DFT results

Sr2NiWS6 (Fm-3m) by PET-OMat-S (machine-learned potential) (remark: without LO-TO splitting) -> highest phonon wavenumber at q = 0 (without LO–TO splitting) 431 cm^-1
Cd3Ga2SiO8 (Cm) by LDA -> unit-cell parameter a 17.78 Å, b 3.106 Å, c 5.855 Å, D_calc 6.570 g cm⁻³, mean nearest-neighbor separation 1.921 Å, conventional unit cell angle β 98.46 deg
PbZnSeTe (R3m) by LDA (remark: doubtful: the gap is so narrow that the bands may be inverted) -> m_h* (harmonic average over directions) 0.335 m0
As2O2Te (R3m) by rev-vdW-DF2 -> formation energy from the elements -0.42 eV atom⁻¹
B2NP (P3m1), +0.5% uniaxial strain along [1-100] by LDA -> minimum optical phonon frequency ω_min at the Γ point (imaginary modes negative) 268.1 cm^-1
Ba4Sc2Fe2O9 (Fmmm) by PBE+U -> atomic volume 16.8 Å3/atom
Y3ScIn4B4N12 (P3m1) by PET-MAD-S 1.6 (machine-learned potential) -> formation energy from the elements -0.56 eV atom⁻¹
Ge2SeTe (Cm) by HSE06@PBE -> calculated smallest direct gap 1.005 eV
W2Si3 (Fmmm) by PET-OMAD-S (machine-learned potential) -> formation energy from the elements 0.20 eV atom⁻¹
Sb4S3Se3 (Pmc21) by r2SCAN+D3(BJ) -> calculated smallest direct gap 1.136 eV; vs experiment: Sb4S3Se3 (alloy, Pnma): band gap = 1.33 eV (nanostructure, optical absorption)
HfTiO4 (P-3m1), cell parameters taken from HfSiO4 by r²SCAN -> m_h* (harmonic average over directions) 1.375 m0
HgZnBr4, sheet by HSEsol -> electron affinity χ 4.51 eV
HfSSe (P3m1) by HSE -> calculated smallest direct gap 2.388 eV
BaPbZr2O6 (Cm) by r²SCAN (remark: doubtful) -> m_h* (harmonic average over directions) 1.669 m0
Hf3CN2 (P-3m1) by PET-OMAD-S (machine-learned potential) -> atomic volume 11.7 Å3/atom
Cd2SeS (P-4m2) by Stillinger-Weber (force field) -> isotropic shear modulus μ (Hill approximation) 35.94 GPa, Hill-averaged Young's modulus 89.14 GPa, elastic constant C11 107.6 GPa, elastic constant C12 26.49 GPa, elastic constant C13 37.37 GPa, elastic constant C33 96.96 GPa
La3Ti2AlO9 (P-3m1), strained +1.5% in shear between [0001] and [11-20] by GGA-PBE -> total magnetic moment per atom 0.06 μB/atom
Li4MgGeO4 (C2/m), at 7.5 GPa by PET-OMat-S (machine-learned potential) -> atomic volume 8.9 Å3/atom
PbCdS2 (R-3m) by GGA-PBEsol -> unit-cell parameter a 3.992 Å, c 19.51 Å, D_calc 7.098 g cm⁻³, mean nearest-neighbor separation 2.773 Å
cubic CaTiO3 (Pm-3m) by GGA-PBE -> isotropic shear modulus μ (Hill approximation) 105.2 GPa, Hill-averaged Young's modulus 262.8 GPa, elastic constant C11 331.1 GPa, elastic constant C12 96.63 GPa, elastic constant C44 97.86 GPa; vs experiment: CaTiO3 (perovskite, Pnma): shear modulus = 104 GPa
TaNbIr2 (P4/mmm) by GGA-PBE (remark: doubtful: it includes the strain energy of another functional's geometry) -> formation energy from the elements -0.55 eV atom⁻¹
V2SSe3 (P3m1) by r²SCAN (remark: doubtful: it includes the strain energy of another functional's geometry) -> formation energy from the elements -0.86 eV atom⁻¹
alpha-GeS, ε_biax = +1% in the (100) plane by rev-vdW-DF2 (remark: doubtful) -> effective mass of electrons 0.27 m0
Ge2SbGaTe5 (P3m1), -0.8% biaxial strain in the (0001) plane by rev-vdW-DF2 -> unit-cell parameter a 4.161 Å, c 16.92 Å, D_calc 6.380 g cm⁻³, mean nearest-neighbor separation 2.920 Å, minimum first-shell coordination distance d_min of Te 2.772 Å, maximum first-shell Te–neighbour separation r_max 3.178 Å